First-principles data

According to EAM (force field), TaMg<sub>7</sub> [Fm-3m, cubic] (uniaxial strain ∥ [001]: +3%, transverse dimensions constant) has an energy relative to the unstrained cell of 3.812 meV/atom and a uniaxial stress, positive in tension of 1.804 GPa.

At the PBEsol level, ZnCdGeO<sub>4</sub> [Imma, orthorhombic] shows a density of 6.510 g/cm³, a mean distance to the nearest neighbour of 1.900 Å, a lattice constant a of 6.025 Å, a lattice constant b of 6.218 Å, a lattice constant c of 8.563 Å and a mean distance from the Ge site to its 4 nearest neighbours of 1.794 Å.

According to PET-OMAD-S+D3(BJ) (machine-learned potential), 6H-cadmium iodide [P-3m1, trigonal] (under biaxial strain of -1.5% in the (0001) plane) has an energy relative to the unstrained cell of 2.349 meV/atom and a mean in-plane stress, positive in tension of -0.806 GPa.

According to MACE-MPA-0 (machine-learned potential), SnInAuPd<sub>3</sub> [P3m1, trigonal] has a volume of 17.7 Å³/atom.

According to GFN1-xTB (tight binding), In3Ga4P7 [R3m] has a bulk modulus of 71 GPa.

According to MEAM (force field), PdCo<sub>2</sub> [P-3m1, trigonal] (under biaxial strain of -1% in the (0001) plane) (remark: without LO-TO splitting) has a top optical phonon of 300 cm-1.

According to PBEsol, VLiCl<sub>4</sub> [I4<sub>1</sub>md, tetragonal] has a largest spin moment on one atom of 1.852 μB.

According to LDA, ZrHf<sub>4</sub>N<sub>5</sub> [I4/mmm, tetragonal] (under biaxial strain of +1% in the (001) plane) has a volume of 11.4 Å³/atom.

According to PBE, PdPb2 [I4/mcm] (+3% uniaxial strain along [001], other dimensions held) has a density of states within about 0.2 eV of the Fermi level of 0.543 states/eV per atom, an energy relative to the unstrained cell of 5.818 meV/atom and a uniaxial stress, positive in tension of 2.462 GPa.

According to PBEsol, SnGeSTe [Cm] (-3% uniaxial strain along [010]) (remark: doubtful: this method may have relaxed the cell to another structure than the given one) has an energy relative to the unstrained cell of 4.676 meV/atom and a uniaxial stress, positive in tension of -1.893 GPa.

According to PBE+U, Ta<sub>2</sub>CoRbO<sub>7</sub> [Pmma, orthorhombic] has an energy of formation of -2.72 eV/atom.

At the PBE level, B2 MgLi [Pm-3m] shows a volume of 20.2 Å³/atom.

At the r2SCAN level, In3AlN4 [Pm] (-1.5% biaxial strain in the (001) plane) shows a lattice constant a of 5.474 Å, a lattice constant b of 3.366 Å, a lattice constant c of 6.049 Å, a density of 6.369 g/cm³, a mean distance to the nearest neighbour of 2.011 Å and a shortest distance from N to its first shell of neighbours of 1.870 Å.

At the PBE level, SrMg2N2 [P-3m1] (-1.2% biaxial strain in the (0001) plane) shows a strain normal to the (0001) plane of 0.664 %.

At the PBEsol level, indium vanadate [I4<sub>1</sub>/a, tetragonal] (using the YVO<sub>4</sub> cell parameters) shows a hole mass (harmonic mean over directions) of 1.919 m_e.

According to optB88-vdW, ReTaS<sub>4</sub> [P-6m2, hexagonal] (P = 6 GPa) has a volume of 17.3 Å³/atom.

According to PBE, Co<sub>6</sub>NbTa [P4/mmm, tetragonal] has a lattice constant a of 3.637 Å, a lattice constant c of 7.274 Å, a density of 10.83 g/cm³, a mean distance to the nearest neighbour of 2.570 Å, a shortest distance from Ta to its first shell of neighbours of 2.572 Å and a longest distance from Ta to its first shell of neighbours of 2.575 Å.

At the PET-OMAD-S (machine-learned potential) level, zirconium silicate [Cmmm, orthorhombic] shows a volume of 10.3 Å³/atom. Experimentally, ZrSiO4 (I41/amd) has a volume of 10.97 Å³/atom (diffraction).

At the revTPSS level, Ni<sub>3</sub>PtSi<sub>4</sub> [Pmc2<sub>1</sub>, orthorhombic] shows a density of states within about 0.4 eV of the Fermi level of 0.290 states/eV per atom.

According to PBEsol, LiAlS2 [P3m1] (-3% biaxial strain in the (0001) plane) has an energy relative to the unstrained cell of 13.16 meV/atom and a mean in-plane stress, positive in tension of -3.606 GPa.

At the PBE level, CuPt-ordered GaAlAs2 [R3m] (+2% biaxial strain in the (0001) plane, other dimensions held) shows an energy relative to the unstrained cell of 8.813 meV/atom and a mean in-plane stress, positive in tension of 2.943 GPa.

According to PBE, Al<sub>5</sub>CuW<sub>2</sub> [P4/mmm, tetragonal] (under biaxial strain of +0.8% in the (110) plane) (remark: doubtful) has a strain normal to the (110) plane of -0.244 %.

According to PET-OMat-S (machine-learned potential), tantalum pentoxide [Pmm2, orthorhombic] has a volume of 12.8 Å³/atom. As measured, Ta2O5 (Pmmm) has a volume of 12.73 Å³/atom (diffraction).

At the PBE level, GeSi2O6 [C222] (+3% biaxial strain in the (010) plane) shows a theoretical smallest direct gap of 4.505 eV.